Simulation summary

formula	space group	system	functional	remark	result	experiment
tetragonal ordered Hf0.5Zr0.5O2	P-4m2, tetragonal	-	LAK	-	enthalpy of formation -3.9 eV/atom	-
orthorhombic ordered Sc0.75Ga0.25N	Cmmm, orthorhombic	-	LDA	without LO-TO splitting	highest-frequency Γ mode without LO–TO splitting 680 cm^-1	-
Ti2SiGe	P2/m	+1.5% biaxial strain in the (001) plane	r²SCAN	-	density of states within about 0.2 eV of the Fermi energy 0.500 states/eV per atom	-
TiReS4	-	atomically thin sheet, strained +0.75% along both in-plane axes	PBEsol	-	mean nearest-neighbor separation 2.377 Å; distance between the outermost atomic planes 3.063 Å; minimum first-shell distance around Ti 2.385 Å; distance from titanium to the furthest atom in its first coordination sphere 2.457 Å	-
monoclinic Al2Ga2PAs3	Cm, monoclinic	-	SevenNet-0 (machine-learned potential)	-	enthalpy of formation -0.5 eV/atom	-
NaNCO	R3m	-	PBEsol	-	mean atomic volume 14 Å³/atom	volume = 13.93 Å³/atom (diffraction)
orthorhombic BiVO4	Cmmm, orthorhombic	in the unit cell of BiNbO4	PBE	-	lowest zone-centre optic mode frequency (negative when imaginary) -470.6 cm^-1	-
rhombohedral Zn2AsI	R3m, rhombohedral	+2% (0001) biaxial strain	PBEsol	-	out-of-plane strain normal to (0001) -1.186 %	-